DFT results

At the r2SCAN level, GdAuGa [#62] shows a volume of 21.0 Å³ per atom.
At the r2SCAN+D4 level, (H3O)H3SCl2 [Pm] shows a volume of 12.8 Å³ per atom.
At the r2SCAN level, Li4Ga3H12(BH4) [P1] shows a volume of 10.6 Å³ per atom.
At the r2SCAN+rVV10 level, NaSnAs [R3m] shows a volume of 27.4 Å³ per atom.
At the r2SCAN+rVV10 level, LaLuSe3 [#63] shows a volume of 26.5 Å³ per atom.
According to r2SCAN, Bi5Se2S3I5 [#8] has a volume of 35.4 Å³ per atom.
According to r2SCAN+U, TiVF6 [#148] has a volume of 13.8 Å³ per atom.
At the r2SCAN+rVV10 level, Li5Pd6In5 [#12] shows a volume of 16.1 Å³ per atom.
According to r2SCAN, CaMgTl2 [#225] has a volume of 25.9 Å³ per atom.
At the r2SCAN+rVV10 level, KLi3CuBr5 [#4] shows a volume of 27.0 Å³ per atom.
According to r2SCAN, NaMgAlF6 [Pc] has a volume of 11.4 Å³ per atom.
According to r2SCAN+U, Sr4Fe3MoO12 [#8] has a volume of 12.8 Å³ per atom.
At the r2SCAN level, NpCu2Si2 [#139] (no spin) shows a volume of 15.2 Å³ per atom.
At the PBE level, FeBe5 [#216] (no spin) shows a volume of 8.2 Å³ per atom.
According to r2SCAN+rVV10, LiPbBiCl6 [P-6] has a volume of 22.5 Å³ per atom.
At the r2SCAN level, BaRu2O7 [#5] shows a volume of 13.5 Å³ per atom.
According to r2SCAN, CeCdV2O8 [#119] has a volume of 13.5 Å³ per atom.
At the PBE level, Hf3Ru2Si3 [#63] shows a volume of 16.5 Å³ per atom.
According to r2SCAN, Ca2TiF6 [#164] has a volume of 12.7 Å³ per atom.
According to PBE, Ag2O [P42/mmc] has a volume of 14.7 Å³ per atom. As measured, Ag2O (Pn-3m) has a volume of 17.98 Å³/atom (diffraction).
At the PBE level, CsReO4 [I41/a] shows a volume of 23.0 Å³ per atom.
According to r2SCAN, lithium metaaluminate [#12] has a volume of 7.7 Å³ per atom. Experimentally, LiAlO2 (P41212) has a volume of 10.52 Å³/atom (diffraction).
According to PBE, Mo5Si3C [P63/mcm] has a volume of 13.4 Å³ per atom.
At the r2SCAN+U level, CoVO3F [Pc] shows a volume of 10.7 Å³ per atom.
At the r2SCAN level, NbIn2 [#129] shows a volume of 22.6 Å³ per atom.
According to r2SCAN+rVV10, thallous chloride [#198] has a volume of 29.8 Å³ per atom. Measurements on TlCl (Pm-3m) find a volume of 29.68 Å³/atom (diffraction).
At the r2SCAN level, Mn4Se5 [#12] shows a volume of 21.1 Å³ per atom.
At the r2SCAN level, layered perovskite Li2SrTa2O7 [#139] shows a volume of 11.8 Å³ per atom. When it is measured, the volume is 11.83 Å³/atom (diffraction).
According to r2SCAN, KTiS2 [#166] has a volume of 21.0 Å³ per atom.
According to PBE, CoCrO3 [#161] has a volume of 9.2 Å³ per atom.
According to r2SCAN+rVV10, osmium oxypentafluoride [#62] has a volume of 13.1 Å³ per atom. Measurements on OsOF5 (Pnma) find a volume of 14.82 Å³/atom (diffraction).
At the r2SCAN level, AgPbBiFe2S6 [#44] shows a volume of 22.7 Å³ per atom.